{"compound": "FeIn₂O₄", "space_group": "Fd-3m, no. 227", "method": "DFT-PBEsol", "unit cell dimension a [Å]": 8.957, "ρ [g/cm^3]": 6.460, "average nearest-neighbor distance ⟨dNN⟩ [Å]": 2.063, "mean bond length at the Fe site for 4-fold coordination [Å]": 2.008}
{"compound": "WTe₂", "system": "Nb_W center in a sheet, dopant: Nb, 25%", "method": "DFT-PBEsol", "work function φ [eV]": 4.72}
{"compound": "ordered Sn₀.₂₅Ge₀.₇₅S", "system": "two-dimensional crystal", "method": "rSCAN", "remark": "doubtful: it relaxed to a cell whose proportions differ from the given one's by over 8%", "ionization potential [eV]": 5.41}
{"compound": "CdMg₃SeTe₃", "space_group": "Pmm2, no. 25", "system": "In_Mg center (next to 1 Se and 3 Te), substituted fraction x = 1/12", "method": "WC", "remark": "doubtful", "total spin moment per cell [Bohr magnetons]": 0.500, "largest local spin magnetic moment μ_spin [Bohr magnetons]": 0.136}
{"compound": "YNbO₄ (0 1 0)", "space_group": "P2/c, no. 13", "system": "t_film = 10.8 Å", "method": "DFT-r2SCAN", "remark": "doubtful: it includes the strain energy of another functional's geometry", "surface energy γ [J/m2]": 1.46}
{"compound": "Sc2InGaO6", "space_group": "P-3m1", "method": "DFT-PBEsol", "effective mass of electrons [m_e]": 0.28}
{"compound": "AuGaAl", "space_group": "R-3m, no. 166", "system": "Alᵢ (q = 0) center, 24-atom simulation cell, with respect to the elemental phases", "method": "DFT-PBEsol", "remark": "doubtful", "formation enthalpy [eV]": 1.33}
{"compound": "Ti₂TaPd₃Ge₃", "space_group": "Amm2, no. 38", "method": "DFT (LDA)", "remark": "doubtful: it includes the strain energy of another functional's geometry", "formation energy per atom [eV/atom]": -0.65}
{"compound": "ordered NbAs₀.₅P₀.₅ (0 1 0)", "space_group": "Imm2, no. 44", "system": "t_film = 5.1 Å", "method": "SevenNet-0 (machine-learned potential)", "surface energy γ [J/m2]": 1.88}
{"compound": "Cu₃BrI₂ (1 0 0)", "space_group": "Imm2, no. 44", "system": "t_film = 4.2 Å", "method": "DFT-HSE06", "electron affinity χ [eV]": 2.46}
{"compound": "C54-TiSi₂ (0 0 1)", "system": "t_film = 10.6 Å", "method": "PW91", "remark": "doubtful: it includes the strain energy of another functional's geometry", "surface energy γ [J/m2]": 1.81}
{"compound": "In₄AlAsP₃Sb", "space_group": "P1, no. 1", "method": "DFT-PBEsol", "ρ [g/cm^3]": 4.904, "average nearest-neighbor distance ⟨dNN⟩ [Å]": 2.500, "unit cell dimension a [Å]": 5.951, "b-axis lattice constant [Å]": 7.266, "lattice parameter c [Å]": 7.286, "mean bond length at the P site for 4-fold coordination [Å]": 2.515}
{"compound": "ordered TiSi₀.₅Ge₁.₅ (1 0 0)", "space_group": "C2, no. 5", "system": "t_film = 8.7 Å", "method": "PW91", "remark": "doubtful: it includes the strain energy of another functional's geometry", "surface energy γ [J/m2]": 1.33}
{"compound": "BaZnAsF", "space_group": "P4/nmm, no. 129", "method": "r2SCAN+D4", "computed largest Eg near the Fermi energy [eV]": 0.588, "computed occupied-unoccupied gap [eV]": 0.588}
{"compound": "ordered Hf₀.₂₅Zr₀.₇₅", "space_group": "P6₃/mmc, no. 194", "method": "DFT-PBEsol", "unit cell dimension a [Å]": 6.355, "lattice parameter c [Å]": 5.090}
{"compound": "YAg2Au2In", "space_group": "Imm2", "method": "PET-OMat-S (machine-learned potential)", "formation energy per atom [eV/atom]": -0.39}
{"compound": "BiTeCl", "space_group": "P63mc", "method": "DFT (LDA)", "hole effective mass mh* harmonically averaged over directions [m_e]": 0.587}
{"compound": "YAlN₂ (11-20)", "space_group": "P3m1, no. 156", "system": "t_film = 6.9 Å", "method": "DFT-PBE", "ionization potential [eV]": 3.88}
{"compound": "hexagonal Ti₃Sn", "system": "Sn_Ti (q = 0) center, 24-atom supercell", "method": "DFT-PBEsol", "N(E) within ~0.4 eV of EF [states/eV per atom]": 1.135}
{"compound": "rock-salt PbSe", "method": "DFT-PBE", "cell volume per atom [Å3/atom]": 30.4, "lab value": "volume 28.71 Å³/atom (diffraction)"}
{"compound": "ScSbO₄", "space_group": "I-4, no. 82", "method": "revPBE", "computed largest Eg near the Fermi energy [eV]": 3.354, "computed occupied-unoccupied gap [eV]": 3.354}
{"compound": "CoFe₃", "space_group": "P4/mmm, no. 123", "method": "DFT-PBEsol", "unit cell dimension a [Å]": 2.796, "lattice parameter c [Å]": 5.624, "ρ [g/cm^3]": 8.551, "average nearest-neighbor distance ⟨dNN⟩ [Å]": 2.424, "shortest interatomic distance [Å]": 2.422}
{"compound": "rock-salt ZrN", "system": "Hᵢ (q = 0) center, 54-atom supercell, Zr-rich conditions", "method": "DFT-PBE", "remark": "doubtful", "formation enthalpy [eV]": 1.56}
{"compound": "NiSnSb2", "space_group": "R3m", "method": "DFT-PBEsol", "cell volume per atom [Å3/atom]": 27.6}